Computed values

We ran r²SCAN on the (111) surface of Rh (Fm-3m) and found that its E_ads of CO (r2SCAN) is -2.112 eV.
When the (010) surface of FeSn15Te16 (Fmm2) is calculated with r2SCAN+rVV10, the E_surf is 0.43 J/m2.
When trigonal Sc2CoCuSn2 (P3m1, no. 156) is calculated with r²SCAN, the largest site-resolved magnetic moment is 1.53 μB, the saturation magnetization is 0.00 T, the spin polarization ratio at the Fermi energy (absolute value) is 0.00 % and the energy gain of the FM state over the most stable alternative spin configuration is -77 meV per magnetic atom.
We ran r²SCAN on half-Heusler MnNiAs and found that its E_f is -0.41 eV atom⁻¹.
We ran HSE06 on Nb3Sb2Te5 (P42/mnm) and found that its calculated E_gap is 1.27 eV.
We ran r²SCAN on orthorhombic SrCuSn3 (Cmmm, no. 65) and found that its total magnetic moment per atom is 0.00 μ_B/atom.
In experiments on AgGaSeS (alloy, I-42d), the band gap is 2.33 eV (nanostructure, UV-vis absorption edge extrapolation). We ran r2SCANh on monoclinic AgGaSeS (Cc, no. 9) and found that its calculated minimum direct band gap is 1.84 eV, its calculated Eg (with SOC) is 1.82 eV, its volumetric mass density is 5.20 g/cm³ and its signed distance to the hull of all other phases (positive above) is 3 meV per atom.
When neutral V(Sc) in orthorhombic Sc5Sb2 (Cmcm, no. 63) is calculated with r2SCAN+rVV10, the total magnetic moment difference (cell with one vacancy minus perfect cell) is -1.09 μB.
We ran r²SCAN on orthorhombic magnesium orthovanadate (Cmce, no. 64) and found that its B0 is 121 GPa.
We ran r2SCAN+rVV10 on matlockite-type strontium chlorofluoride (P4/nmm, no. 129) and found that its volumetric mass density is 4.05 g/cm³, its signed distance to the hull of all other phases (positive above) is -63 meV per atom and its atomisation energy per atom is 5.04 eV atom⁻¹.
In experiments on Y1.5In0.5O3 (alloy, Ia-3), the band gap is 4.7 eV (film, UV-vis transmission). When Y3InO6 (Ia-3) is calculated with DD-r2SCANH with spin-orbit coupling, the calculated E_gap is 5.10 eV.
We ran r²SCAN on orthorhombic Y2TiO5 and found that its volumetric mass density is 4.74 g/cm³, its signed distance to the hull of all other phases (positive above) is -20 meV per atom and its atomisation energy per atom is 7.13 eV atom⁻¹.